First-principles data

## GaTe (P63mc)
PBE+D3(BJ) results
bulk modulus: 27 GPa
experimental value: GaTe (C2/m): bulk modulus = 36.1 GPa (high-pressure diffraction)

## Pb3La (Pm-3m)
rev-vdW-DF2 results
bulk modulus: 46 GPa

## MnFePb4 (I422)
MACE-MPA-0 (machine-learned potential) results
bulk modulus: 53 GPa

## ordered Si0.5Sn0.5 (F-43m)
GFN1-xTB (tight binding) results
bulk modulus: 64 GPa

## face-centered cubic Mg
r2SCAN results
bulk modulus: 40 GPa
experimental value: Mg (hcp, P63/mmc): bulk modulus = 35 GPa (298 K)

## CoNi2Ge6 (Immm)
PET-OMat-S (machine-learned potential) results
bulk modulus: 120 GPa

## VNbTa (Imma)
PET-OMat-S (machine-learned potential) results
bulk modulus: 179 GPa

## NbHfC2 (P4/mmm), with the lattice vectors of TaNbC2
PET-OMat-S (machine-learned potential) results
bulk modulus: 318 GPa

## GaTlPAs (Pmm2), with the lattice vectors of TlInPAs
PBE results
bulk modulus: 29 GPa

## Ga2InScO6 (P-3m1)
LDA results
bulk modulus: 205 GPa

## ordered GaTe0.5Se0.5 (Cm)
PET-OMat-S+D3(BJ) (machine-learned potential) results
bulk modulus: 27 GPa

## PbGeSi6 (P3m1)
PET-MAD-S 1.6 (machine-learned potential) results
bulk modulus: 72 GPa